Relaxed structures from a DFT study of Pt on Si's site in ZrSiO4 (I41/amd)

They can include metastable forms and reference structures, such as a clean host or a free molecule. Learned potentials proposed many of the starting structures, and made any amorphous part.

A periodic cell (O64PtSi15Zr16, charge -2), relaxed in r2SCAN with forces of up to 0.13 eV/Å left:
96
Lattice="6.6226 -6.6226 5.988 6.6226 6.6226 5.988 -6.6226 -6.6226 5.988" pbc="T T T"
O -1.233 -1.661 2.661
O 1.227 -1.633 2.714
Si -0.029 -1.653 3.743
O 1.405 0.919 3.766
Zr 3.295 1.608 3.86
O 3.288 -2.896 4.166
O 3.491 -0.48 4.179
O 0.004 -2.91 4.79
O -0.227 -0.534 4.909
Si 3.315 -1.678 5.235
Zr -0.02 -4.978 5.258
O -4.553 -5.056 5.614
O 4.464 -4.954 5.603
O 2.06 -4.989 5.686
O 4.559 1.66 5.691
O -2.135 -4.877 5.751
O 2.132 1.821 5.8
O 4.495 -1.658 6.335
O 2.067 -1.626 6.265
Si 3.307 -4.965 6.729
Zr -0.029 -1.686 6.719
Zr 6.59 -1.619 6.658
Zr 6.614 5.094 6.693
Si -3.41 -5.021 6.751
Si 3.373 1.697 6.8
O 6.51 -6.246 6.922
O 6.502 -3.584 6.915
O -0.007 -6.189 7.161
O 0.022 -3.764 7.153
O 6.596 0.469 7.159
O 6.63 2.893 7.173
O -3.262 -6.219 7.816
O 3.363 -6.179 7.802
O -3.802 -3.834 7.846
O 3.33 -3.74 7.791
O 3.334 0.445 7.827
O 3.41 2.897 7.878
Zr -3.322 -8.282 8.236
Zr 3.328 -8.263 8.226
Si 0.029 -4.975 8.245
Zr 3.316 -1.654 8.227
Si 6.61 1.681 8.238
Pt 7.306 -4.449 8.451
O -1.218 -8.264 8.604
O 1.235 -8.224 8.634
O -1.247 -1.74 8.621
O 1.22 -1.708 8.611
O 5.383 -1.654 8.67
O 7.838 -1.529 8.663
O 1.266 -4.974 9.292
O -1.215 -4.93 9.284
O 7.835 1.642 9.309
O 5.399 1.652 9.338
O 5.535 -4.893 9.389
Si -0.006 -8.245 9.681
Zr 3.473 -4.96 9.704
Si -0.007 -1.703 9.674
Si 6.613 -1.661 9.723
Zr 9.924 1.653 9.725
Zr 3.287 1.662 9.754
O 3.306 -2.877 10.145
O 9.923 -2.868 10.121
O 9.937 -0.441 10.143
O 3.262 -9.491 10.163
O 3.362 -7.054 10.162
O 3.319 -0.44 10.155
O -0.021 -9.475 10.699
O -0.011 -0.443 10.651
O -0.025 -7.023 10.758
O 0.014 -2.89 10.77
O 6.644 -2.837 10.85
O 6.585 -0.429 10.802
Si 3.291 -8.276 11.227
Zr 6.662 -5.014 11.211
Zr 0.041 -4.931 11.231
Si 3.308 -1.664 11.222
Si 9.928 -1.665 11.212
Zr -0.058 -11.619 11.269
O 2.108 -4.972 11.646
O 4.544 -4.98 11.672
O 4.462 -8.407 12.348
O 2.065 -8.209 12.279
O 4.525 -1.674 12.287
O 11.14 -1.692 12.274
O 2.099 -1.65 12.297
O 8.719 -1.643 12.291
Si 3.314 -4.971 12.718
Zr 6.62 -1.666 12.709
O 6.627 -6.21 13.17
O 6.607 -3.743 13.167
O 3.315 -6.197 13.789
O 3.304 -3.755 13.793
Zr 3.263 -8.261 14.219
Si 6.621 -4.97 14.224
O 5.379 -4.98 15.267
O 7.863 -4.953 15.258

A periodic cell (O168PtSi41Zr42), relaxed in r2SCAN:
252
Lattice="-13.2452 0 5.988 -6.6226 -13.2452 0 3.3113 3.3113 14.9701" pbc="T T T"
O -4.535 -8.266 0.304
Si -3.31 -4.966 0.748
O -6.638 -12.783 0.833
O -6.639 -10.35 0.798
O -9.872 -12.801 1.833
O -3.321 -6.19 1.817
O -3.302 -3.745 1.821
Pt -6.623 -11.525 2.248
Si -6.621 -4.956 2.244
Zr -3.299 -1.648 2.25
O -5.417 -8.344 2.649
O -7.832 -8.344 2.65
O -5.391 -1.646 2.676
O -1.206 -1.588 2.664
O -12.029 -11.589 3.32
O -7.84 -4.963 3.316
O -5.4 -4.958 3.312
O -7.841 -11.668 3.676
Si -6.624 -8.313 3.744
Zr -9.931 -4.973 3.743
Zr -3.31 -4.966 3.738
Si -6.614 -1.653 3.746
Zr -9.961 -11.593 3.795
O -9.938 -9.504 4.182
O -9.919 -7.067 4.165
O -3.33 -7.064 4.16
O -9.924 -2.881 4.166
O -3.295 -2.87 4.166
O -3.327 -0.435 4.184
O -13.251 -9.506 4.818
O -13.246 -7.072 4.815
O -6.624 -7.06 4.785
O -6.62 -2.875 4.813
O -6.625 -0.435 4.82
O -6.626 -9.489 4.87
O 0.001 -0.472 4.903
Si -9.935 -8.279 5.248
Zr -13.244 -4.987 5.241
Zr -6.624 -4.97 5.23
Si -9.931 -1.657 5.233
Si -3.312 -1.659 5.249
Zr -13.27 -11.593 5.251
Zr -6.627 -11.605 5.413
O -17.764 -11.588 5.593
O -15.345 -11.589 5.693
O -11.189 -11.586 5.685
O -11.154 -4.974 5.664
O -8.716 -4.967 5.663
O -4.533 -4.959 5.653
O -2.092 -4.962 5.653
O -8.753 -11.579 5.772
O -15.345 -8.297 6.313
O -11.159 -8.274 6.315
O -8.722 -8.277 6.327
O -4.53 -8.28 6.317
O -11.154 -1.664 6.301
O -4.537 -1.66 6.316
O -2.099 -1.656 6.329
O -8.719 -1.642 6.314
Si -16.601 -11.591 6.73
Zr -13.249 -8.284 6.739
Zr -6.628 -8.272 6.739
Si -9.935 -4.963 6.736
Si -3.312 -4.961 6.723
Zr -13.241 -1.668 6.701
Zr -6.626 -1.658 6.739
Si -9.993 -11.581 6.787
O -6.63 -6.185 7.145
O -13.251 -10.371 7.172
O -6.63 -10.357 7.236
O -13.249 -6.193 7.159
O -13.243 -3.749 7.167
O -6.634 -3.746 7.152
O -6.628 0.434 7.171
O -0.005 0.423 7.243
O -16.64 -10.383 7.823
O -9.937 -6.18 7.812
O -3.309 -6.181 7.788
O -9.942 -3.739 7.805
O -3.314 -3.742 7.798
O -10.003 0.445 7.822
O -3.365 0.44 7.849
O -9.991 -10.36 7.853
Si -13.25 -11.591 8.242
Zr -16.568 -8.286 8.229
Zr -9.939 -8.27 8.246
Zr -3.31 -8.276 8.217
Si -13.246 -4.973 8.232
Si -6.631 -4.967 8.221
Zr -9.941 -1.648 8.234
Zr -3.316 -1.647 8.241
Si -0.003 1.659 8.294
O -12.036 -1.586 8.65
O -14.477 -8.289 8.659
O -12.034 -8.273 8.66
O -7.848 -8.267 8.661
O -5.404 -8.268 8.657
O -5.411 -1.658 8.658
O -1.221 -1.664 8.667
O -7.851 -1.649 8.659
O -14.473 -11.59 9.306
O -12.038 -11.588 9.323
O -14.468 -4.978 9.299
O -12.026 -4.975 9.303
O -7.849 -4.964 9.296
O -5.409 -4.968 9.284
O -1.231 1.657 9.344
O 1.231 1.658 9.334
O -18.657 -11.669 9.665
Si -13.255 -8.281 9.731
Si -6.625 -8.276 9.729
Zr -9.936 -4.962 9.729
Zr -3.311 -4.949 9.696
Si -6.63 -1.651 9.73
Si 0.002 -1.656 9.735
Si -13.243 -1.625 9.744
Zr -16.537 -11.595 9.78
Zr -9.943 -11.58 9.757
O -3.309 -7.042 10.115
O -3.315 -2.856 10.14
O -16.556 -9.504 10.164
O -9.933 -9.488 10.172
O -9.936 -7.05 10.161
O -9.95 -2.871 10.153
O -9.918 -0.437 10.171
O -3.312 -0.423 10.166
O -13.247 -9.499 10.805
O -6.632 -9.496 10.801
O -13.253 -7.06 10.799
O -6.633 -7.053 10.796
O -13.244 -2.886 10.775
O -6.632 -2.872 10.799
O -6.624 -0.433 10.804
O 0 -0.437 10.808
Si -16.561 -8.278 11.227
Si -9.936 -8.266 11.237
Si -3.313 -8.27 11.166
Zr -13.244 -4.968 11.219
Zr -6.625 -4.963 11.211
Si -9.933 -1.66 11.238
Si -3.31 -1.648 11.226
Zr -6.608 1.656 11.233
Zr 0.004 1.655 11.243
O -8.717 -4.961 11.646
O -4.534 -4.904 11.601
O -2.086 -4.904 11.602
O -15.308 -11.597 11.666
O -11.154 -4.965 11.652
O -4.525 1.665 11.665
O -2.088 1.664 11.669
O -17.745 -11.592 11.758
O -4.545 -8.273 12.221
O -15.336 -8.274 12.294
O -11.155 -8.27 12.305
O -8.717 -8.268 12.312
O -11.145 -1.662 12.318
O -8.709 -1.665 12.305
O -4.53 -1.647 12.298
O -2.089 -1.649 12.297
Zr -13.242 -8.277 12.723
Zr -6.634 -8.274 12.718
Si -9.932 -4.968 12.722
Si -3.31 -4.904 12.664
Zr -13.244 -1.671 12.736
Zr -6.62 -1.657 12.725
Zr 0.003 -1.658 12.724
Si -3.305 1.669 12.736
Si -9.879 1.649 12.767
O -6.618 -10.373 13.144
O -13.237 -6.189 13.14
O -6.624 -6.179 13.13
O -13.239 -3.752 13.137
O -6.627 -3.745 13.142
O -13.231 -10.37 13.153
O -6.608 0.434 13.153
O 0 0.433 13.154
O -3.309 -6.147 13.672
O -16.498 -10.372 13.823
O -9.928 -10.359 13.808
O -9.929 -6.187 13.796
O -9.925 -3.754 13.799
O -3.31 -3.71 13.772
O -9.879 0.426 13.832
O -3.304 0.448 13.803
Zr -3.317 -8.275 14.048
Zr -9.932 -8.273 14.232
Si -13.237 -4.971 14.211
Si -6.624 -4.967 14.21
Zr -9.928 -1.668 14.232
Zr -3.308 -1.63 14.218
Si -6.604 1.654 14.224
Si 0.006 1.656 14.222
O -14.46 -8.274 14.639
O -12.021 -8.277 14.644
O -5.428 -8.275 14.572
O -7.833 -1.67 14.649
O -5.395 -1.657 14.646
O -1.218 -1.65 14.646
O -7.847 -8.274 14.676
O -12.021 -1.668 14.655
O -14.459 -4.964 15.274
O -12.019 -4.966 15.286
O -7.834 -4.987 15.295
O -5.399 -4.954 15.274
O 1.229 1.644 15.287
O -7.818 1.651 15.299
O -5.384 1.652 15.296
O -1.209 1.671 15.301
Si -13.242 -8.279 15.713
Si -6.59 -8.28 15.712
Zr -9.929 -4.974 15.717
Zr -3.313 -4.924 15.654
Si -6.613 -1.665 15.72
Zr -9.915 1.64 15.723
Zr -3.3 1.665 15.728
O -16.556 -9.504 16.115
O -9.925 -2.893 16.146
O -3.31 -2.863 16.142
O -9.929 -0.459 16.145
O -3.306 -0.425 16.145
O -9.939 -9.496 16.154
O -9.941 -7.059 16.151
O -13.234 -9.501 16.783
O -13.237 -7.056 16.781
O -6.547 -7.074 16.807
O -13.238 -2.875 16.794
O -6.608 -2.887 16.79
O -6.613 -0.447 16.793
Si -9.938 -8.277 17.223
Zr -13.24 -4.965 17.201
Zr -6.613 -4.978 17.215
Si -9.93 -1.674 17.219
Zr -6.608 1.65 17.209
O -11.147 -4.971 17.636
O -8.705 -4.984 17.645
O -11.147 1.604 17.623
O -8.702 1.604 17.614
O -4.519 1.655 17.641
O -15.327 -8.274 18.209
O -11.157 -8.278 18.298
O -11.149 -1.671 18.29
O -8.709 -1.677 18.289
Zr -13.243 -8.279 18.703
Si -9.93 -4.979 18.711
Si -9.923 1.601 18.682
O -13.245 -6.182 19.119
O -13.237 -3.745 19.133
O -6.619 2.869 19.124
O -9.923 2.844 19.695
O -9.923 0.405 19.78
Si -13.244 -4.969 20.198
O -12.024 -1.661 20.636

A periodic cell (O168PtSi41Zr42, charge +2), relaxed in r2SCAN with forces of up to 0.13 eV/Å left:
252
Lattice="-13.2452 0 5.988 -6.6226 -13.2452 0 3.3113 3.3113 14.9701" pbc="T T T"
O -4.554 -8.317 0.335
Si -3.32 -4.972 0.75
O -7.078 -12.938 1.084
O -7.121 -10.228 1.122
O -9.927 -12.804 1.817
O -3.335 -6.194 1.82
O -3.319 -3.752 1.824
Pt -6.379 -11.584 2.061
Si -6.629 -4.915 2.26
Zr -3.32 -1.665 2.252
O -5.439 -8.37 2.649
O -7.859 -8.198 2.679
O -1.23 -1.722 2.679
O -5.411 -1.638 2.68
O -12.021 -11.589 3.332
O -7.85 -4.944 3.324
O -5.41 -4.943 3.325
O -7.753 -11.594 3.425
Zr -9.939 -11.587 3.726
Si -6.632 -1.645 3.75
Si -6.642 -8.279 3.752
Zr -9.941 -4.962 3.753
Zr -3.322 -4.96 3.75
O -9.929 -9.497 4.159
O -9.96 -7.054 4.171
O -3.346 -7.062 4.165
O -9.943 -2.851 4.176
O -3.328 -2.871 4.17
O -3.305 -0.431 4.162
O -13.28 -9.526 4.816
O -6.635 -9.497 4.83
O -13.261 -7.089 4.818
O -6.599 -7.053 4.813
O -6.632 -2.862 4.824
O -6.652 -0.421 4.821
O -0.001 -0.433 4.831
Si -9.945 -8.278 5.237
Zr -13.252 -5.018 5.227
Zr -6.629 -4.961 5.245
Si -9.952 -1.626 5.244
Si -3.317 -1.649 5.241
Zr -13.256 -11.599 5.26
Zr -6.635 -11.589 5.333
O -15.617 -11.592 5.626
O -11.181 -11.589 5.663
O -8.736 -11.587 5.652
O -11.166 -4.966 5.666
O -8.725 -4.96 5.665
O -4.54 -4.963 5.667
O -2.101 -4.967 5.663
O -15.36 -8.31 6.315
O -11.169 -8.299 6.306
O -8.723 -8.268 6.307
O -4.539 -8.275 6.331
O -2.095 -1.657 6.31
O -11.173 -1.619 6.323
O -8.733 -1.627 6.319
O -4.541 -1.637 6.308
O -18.236 -11.568 6.358
Si -9.952 -11.588 6.734
Zr -13.258 -8.294 6.738
Zr -6.631 -8.265 6.742
Si -9.945 -4.965 6.738
Si -3.319 -4.962 6.738
Zr -13.256 -1.8 6.723
Zr -6.63 -1.667 6.741
Si -16.651 -11.586 6.862
O -13.284 -10.391 7.154
O -6.626 -10.367 7.188
O -13.257 -6.22 7.161
O -6.632 -6.183 7.161
O -13.243 -3.801 7.166
O -6.632 -3.746 7.164
O -6.659 0.44 7.154
O -0.002 0.437 7.188
O -9.929 -10.366 7.8
O -9.945 -6.185 7.807
O -3.32 -6.179 7.815
O -9.956 -3.742 7.808
O -3.32 -3.741 7.809
O -3.307 0.437 7.801
O -16.492 -10.368 7.908
O -9.887 0.435 7.905
Si -13.209 -11.599 8.238
Zr -9.94 -8.277 8.226
Zr -3.313 -8.27 8.233
Si -13.255 -5.018 8.248
Si -6.633 -4.966 8.237
Zr -3.314 -1.65 8.232
Zr -16.554 -8.269 8.255
Zr -9.926 -1.666 8.257
Si 0.011 1.657 8.261
O -12.056 -1.567 8.638
O -14.473 -8.286 8.663
O -12.036 -8.3 8.652
O -7.846 -8.275 8.651
O -5.399 -8.274 8.673
O -7.844 -1.657 8.667
O -1.222 -1.658 8.661
O -5.409 -1.644 8.654
O -14.393 -11.598 9.347
O -11.985 -11.593 9.291
O -14.478 -4.99 9.308
O -12.034 -4.989 9.309
O -7.854 -4.961 9.306
O -5.413 -4.97 9.309
O -1.21 1.653 9.321
O 1.234 1.661 9.322
O -18.543 -11.576 9.498
Zr -9.91 -11.587 9.725
Si -13.248 -8.288 9.732
Si -6.631 -8.277 9.727
Zr -9.942 -4.972 9.733
Zr -3.32 -4.95 9.725
Si -13.259 -1.651 9.742
Si -6.619 -1.651 9.737
Si -0.004 -1.656 9.735
Zr -16.388 -11.59 9.819
O -9.936 -9.498 10.146
O -9.947 -7.058 10.145
O -16.55 -9.5 10.192
O -3.267 -7.05 10.161
O -9.96 -2.87 10.156
O -3.319 -2.868 10.155
O -9.921 -0.435 10.193
O -3.309 -0.428 10.152
O -13.246 -9.506 10.807
O -6.637 -9.496 10.804
O -13.251 -7.066 10.8
O -6.643 -7.059 10.803
O -13.222 -2.879 10.801
O -6.621 -2.872 10.806
O -6.616 -0.432 10.81
O 0.002 -0.439 10.811
Si -16.57 -8.267 11.244
Si -9.953 -8.278 11.213
Si -3.272 -8.275 11.211
Zr -13.251 -4.972 11.232
Zr -6.635 -4.959 11.225
Si -9.938 -1.666 11.249
Si -3.313 -1.646 11.225
Zr 0.007 1.649 11.237
Zr -6.561 1.652 11.255
O -8.723 -4.966 11.65
O -2.101 -4.953 11.648
O -17.75 -11.592 11.688
O -15.293 -11.589 11.7
O -11.161 -4.969 11.652
O -4.542 -4.959 11.651
O 2.095 1.643 11.658
O -4.505 1.667 11.652
O -2.075 1.67 11.656
O -4.533 -8.276 12.248
O -15.345 -8.26 12.307
O -11.164 -8.278 12.291
O -8.735 -8.274 12.29
O -11.155 -1.66 12.32
O -8.713 -1.671 12.312
O -4.529 -1.641 12.303
O -2.094 -1.644 12.3
Zr -13.251 -8.276 12.712
Zr -6.684 -8.277 12.689
Si -9.941 -4.966 12.724
Si -3.32 -4.95 12.716
Zr -13.246 -1.667 12.734
Zr -6.624 -1.657 12.73
Zr -0.006 -1.663 12.732
Si -3.29 1.675 12.727
Si -9.91 1.655 12.759
O -13.251 -6.188 13.148
O -6.63 -6.191 13.148
O -13.254 -3.75 13.147
O -6.634 -3.748 13.145
O -13.222 -10.369 13.158
O -6.616 -10.366 13.152
O -6.595 0.436 13.158
O -0.005 0.432 13.151
O -16.542 -10.367 13.819
O -9.927 -10.354 13.8
O -9.939 -6.186 13.796
O -3.317 -6.18 13.784
O -9.938 -3.751 13.802
O -3.309 -3.726 13.793
O -9.916 0.431 13.821
O -3.3 0.457 13.798
Zr -3.455 -8.281 14.082
Zr -9.95 -8.268 14.215
Si -13.252 -4.968 14.22
Si -6.637 -4.966 14.216
Zr -9.934 -1.666 14.233
Zr -3.313 -1.607 14.207
Si -6.608 1.656 14.229
Si -0.004 1.653 14.22
O -14.466 -8.28 14.63
O -12.022 -8.273 14.629
O -7.864 -8.277 14.64
O -5.452 -8.275 14.602
O -1.226 -1.655 14.645
O -12.028 -1.661 14.655
O -7.839 -1.654 14.651
O -5.397 -1.655 14.655
O -14.471 -4.963 15.295
O -12.034 -4.964 15.295
O -7.847 -4.971 15.299
O -5.408 -4.937 15.283
O 1.222 1.623 15.287
O -7.83 1.652 15.299
O -5.393 1.657 15.305
O -1.215 1.667 15.301
Si -13.243 -8.278 15.684
Si -6.655 -8.276 15.715
Zr -9.944 -4.967 15.716
Zr -3.327 -4.821 15.7
Si -6.621 -1.654 15.723
Zr -9.921 1.642 15.729
Zr -3.309 1.677 15.725
O -9.937 -9.489 16.149
O -9.938 -7.054 16.148
O -9.939 -2.886 16.149
O -3.303 -2.822 16.148
O -3.316 -0.4 16.148
O -16.508 -9.503 16.155
O -9.935 -0.446 16.155
O -13.231 -9.493 16.766
O -13.236 -7.062 16.766
O -6.625 -7.06 16.788
O -13.254 -2.875 16.8
O -6.627 -2.87 16.798
O -6.624 -0.435 16.8
Si -9.91 -8.271 17.214
Zr -13.261 -4.952 17.208
Zr -6.639 -4.952 17.22
Si -9.939 -1.668 17.221
Zr -6.623 1.641 17.214
O -11.177 -4.992 17.646
O -8.73 -4.985 17.645
O -8.711 1.636 17.641
O -4.544 1.678 17.655
O -15.333 -8.276 18.349
O -11.134 -8.278 18.296
O -11.158 -1.676 18.296
O -8.721 -1.672 18.296
Zr -13.18 -8.277 18.6
Si -9.953 -4.993 18.71
Si -9.93 1.633 18.709
O -13.318 -6.226 19.142
O -13.259 -3.772 19.143
O -6.69 2.915 19.144
O -9.927 0.411 19.786
O -9.928 2.868 19.767
Si -13.269 -4.997 20.211
O -12.029 -1.667 20.64

A periodic cell (O168PtSi41Zr42, charge -2), relaxed in r2SCAN:
252
Lattice="-13.2452 0 5.988 -6.6226 -13.2452 0 3.3113 3.3113 14.9701" pbc="T T T"
O -4.534 -8.301 0.31
Si -3.309 -4.966 0.749
O -3.315 -6.188 1.819
O -3.302 -3.744 1.818
O -9.892 -12.791 1.864
Pt -6.628 -11.589 2.245
Si -6.622 -4.978 2.239
Zr -3.288 -1.636 2.245
O -5.422 -8.318 2.627
O -1.199 -1.613 2.627
O -7.862 -8.296 2.702
O -5.39 -1.65 2.671
O -12.021 -11.576 3.325
O -7.84 -4.961 3.315
O -5.399 -4.965 3.31
O -7.898 -11.083 3.676
Si -6.611 -8.3 3.739
Zr -9.93 -4.967 3.736
Zr -3.309 -4.966 3.732
Si -6.611 -1.652 3.742
Zr -9.871 -11.551 3.801
O -9.901 -2.875 4.139
O -10.049 -9.463 4.179
O -3.327 -7.061 4.166
O -9.933 -7.037 4.183
O -3.291 -2.872 4.165
O -3.285 -0.436 4.18
O -13.249 -9.487 4.82
O -13.246 -7.054 4.82
O -6.62 -7.042 4.785
O -6.613 -2.876 4.808
O -6.619 -0.435 4.815
O -6.458 -9.435 4.891
O -0.168 -0.498 4.891
Zr -13.245 -11.586 5.238
Zr -6.622 -4.969 5.229
Si -9.913 -1.672 5.23
Si -3.309 -1.656 5.245
Zr -6.631 -11.589 5.268
Si -9.957 -8.259 5.25
Zr -13.24 -4.959 5.253
O -17.715 -11.422 5.586
O -15.322 -11.584 5.691
O -11.181 -11.581 5.694
O -11.145 -4.963 5.665
O -8.709 -4.957 5.663
O -4.528 -4.963 5.655
O -2.088 -4.968 5.657
O -8.746 -11.667 5.783
O -15.346 -8.29 6.314
O -8.718 -8.299 6.301
O -11.162 -8.249 6.34
O -11.118 -1.769 6.3
O -8.692 -1.657 6.298
O -4.539 -1.655 6.306
O -4.501 -8.243 6.352
O -2.121 -1.692 6.353
Si -16.579 -11.576 6.737
Zr -13.255 -8.278 6.745
Zr -6.607 -8.279 6.731
Si -9.926 -4.965 6.738
Si -3.309 -4.966 6.726
Zr -6.622 -1.651 6.736
Zr -13.205 -1.584 6.683
O -19.36 -12.858 6.804
Si -9.986 -11.607 6.787
O -6.625 -6.185 7.148
O -13.254 -10.365 7.174
O -6.649 -10.353 7.199
O -13.249 -6.188 7.166
O -13.233 -3.745 7.156
O -6.619 -3.747 7.156
O -6.622 0.434 7.169
O 0.002 0.422 7.198
O -9.976 -10.374 7.847
O -9.925 -6.19 7.805
O -3.297 -6.181 7.801
O -9.914 -3.757 7.822
O -3.323 -3.751 7.804
O -9.956 0.418 7.774
O -16.603 -10.387 7.85
O -3.388 0.426 7.865
Si -13.27 -11.591 8.242
Zr -16.578 -8.296 8.233
Zr -9.937 -8.282 8.238
Zr -3.304 -8.271 8.24
Si -13.241 -4.956 8.227
Si -6.623 -4.969 8.223
Zr -3.321 -1.658 8.245
Zr -9.939 -1.649 8.232
Si -0.012 1.657 8.243
O -7.838 -1.672 8.646
O -14.476 -8.282 8.663
O -12.032 -8.277 8.668
O -7.851 -8.269 8.661
O -5.4 -8.27 8.668
O -5.405 -1.662 8.662
O -1.226 -1.663 8.668
O -12.005 -1.636 8.69
O -14.48 -11.602 9.315
O -12.047 -11.585 9.32
O -14.463 -4.969 9.3
O -12.021 -4.978 9.302
O -7.837 -4.974 9.303
O -5.402 -4.974 9.292
O -1.235 1.645 9.317
O 1.217 1.666 9.302
O -18.604 -12.097 9.662
Si -13.256 -8.279 9.734
Si -6.629 -8.275 9.729
Zr -9.931 -4.97 9.727
Zr -3.305 -4.957 9.708
Si -6.629 -1.661 9.727
Si 0.003 -1.656 9.727
Si -13.255 -1.632 9.726
Zr -16.633 -11.627 9.782
Zr -3.334 1.652 9.753
O -3.298 -7.049 10.143
O -3.318 -2.866 10.147
O -16.584 -9.498 10.167
O -9.932 -9.498 10.171
O -9.934 -7.062 10.157
O -9.933 -2.901 10.169
O -9.824 -0.471 10.162
O -3.314 -0.434 10.175
O -13.246 -9.496 10.809
O -6.633 -9.502 10.792
O -13.25 -7.058 10.803
O -6.631 -7.055 10.801
O -13.246 -2.891 10.77
O -6.628 -2.882 10.795
O -6.625 -0.447 10.807
O -0.004 -0.439 10.8
Si -16.557 -8.278 11.233
Si -9.932 -8.276 11.237
Si -3.309 -8.271 11.219
Zr -13.239 -4.962 11.215
Zr -6.618 -4.974 11.224
Si -9.917 -1.676 11.232
Si -3.312 -1.658 11.235
Zr -0.013 1.649 11.219
Zr -6.639 1.652 11.217
O -11.151 -4.978 11.649
O -4.524 -4.933 11.616
O -2.077 -4.895 11.594
O -15.318 -11.598 11.676
O -8.712 -4.983 11.653
O -2.104 1.644 11.657
O -4.54 1.655 11.665
O -17.757 -11.51 11.766
O -15.325 -8.28 12.293
O -11.155 -8.276 12.303
O -8.716 -8.274 12.311
O -4.545 -8.257 12.261
O -8.713 -1.684 12.322
O -4.534 -1.661 12.301
O -2.088 -1.661 12.3
O -11.155 -1.636 12.285
Zr -13.241 -8.281 12.725
Zr -6.62 -8.296 12.73
Si -9.934 -4.973 12.722
Si -3.289 -4.922 12.674
Zr -13.265 -1.652 12.718
Zr -6.623 -1.659 12.725
Zr 0.003 -1.657 12.725
Si -3.318 1.651 12.734
Si -16.516 -11.572 12.767
O -6.657 -10.4 13.108
O -13.234 -6.19 13.143
O -13.236 -3.749 13.133
O -6.649 -3.747 13.122
O -13.239 -10.37 13.153
O -6.601 -6.188 13.163
O -6.619 0.43 13.154
O 0.003 0.424 13.156
O -3.229 -6.16 13.679
O -16.485 -10.359 13.842
O -9.933 -10.371 13.802
O -9.938 -6.19 13.797
O -9.943 -3.75 13.79
O -3.315 -3.725 13.768
O -9.899 0.438 13.823
O -3.309 0.432 13.804
Zr -9.925 -8.278 14.233
Zr -3.309 -8.276 14.192
Si -13.236 -4.966 14.207
Si -6.64 -4.95 14.214
Zr -9.936 -1.66 14.222
Zr -3.312 -1.666 14.235
Si -6.61 1.653 14.221
Si 0.004 1.657 14.215
O -5.463 -8.446 14.57
O -14.456 -8.274 14.646
O -12.02 -8.282 14.647
O -12.021 -1.659 14.647
O -7.843 -1.667 14.649
O -5.408 -1.659 14.643
O -1.217 -1.649 14.648
O -7.856 -8.28 14.677
O -14.459 -4.961 15.269
O -12.021 -4.963 15.285
O -7.864 -4.965 15.28
O -5.436 -4.852 15.284
O -7.823 1.652 15.299
O -5.39 1.655 15.293
O -1.212 1.672 15.295
O 1.224 1.681 15.281
Si -13.238 -8.28 15.72
Si -6.597 -8.291 15.723
Zr -9.931 -4.969 15.721
Zr -3.35 -5.037 15.662
Si -6.623 -1.66 15.72
Zr -9.927 1.648 15.718
Zr -3.3 1.657 15.725
O -3.819 -7.006 15.784
O -16.565 -9.499 16.146
O -9.944 -7.056 16.148
O -9.936 -2.879 16.14
O -3.32 -2.876 16.134
O -9.929 -0.452 16.139
O -3.308 -0.433 16.149
O -9.932 -9.496 16.151
O -13.236 -9.502 16.787
O -13.239 -7.05 16.777
O -6.603 -7.038 16.758
O -13.233 -2.873 16.788
O -6.635 -2.868 16.804
O -6.616 -0.433 16.781
Si -9.922 -8.274 17.226
Zr -13.233 -4.96 17.201
Zr -6.617 -4.973 17.218
Si -9.932 -1.665 17.218
Zr -6.616 1.658 17.212
O -11.148 -4.953 17.638
O -8.719 -4.949 17.633
O -11.165 1.583 17.594
O -8.716 1.618 17.614
O -4.519 1.663 17.639
O -15.319 -8.284 18.25
O -11.151 -8.276 18.292
O -11.154 -1.662 18.286
O -8.711 -1.659 18.288
Zr -13.241 -8.257 18.718
Si -9.93 -4.959 18.714
Si -9.952 1.61 18.67
O -13.21 -6.154 19.094
O -13.249 -3.735 19.142
O -6.64 2.877 19.148
O -10.011 2.851 19.67
O -9.928 0.413 19.762
Si -13.248 -4.967 20.202
O -12.024 -1.66 20.634
